Computed values

Within HSE, trigonal Te (P3121) (+2% biaxial strain in the (0001) plane) is found to have a calculated minimum vertical band gap of 0.821 eV. Experimentally, unstrained Te (P3221) has a band gap of 0.33 eV (single crystal, 10 K, absorption edge fitted with exciton theory).

Within HSEsol, Mg<sub>2</sub>AsCl (R3m, no. 160) is found to have a calculated minimum vertical band gap of 0.542 eV.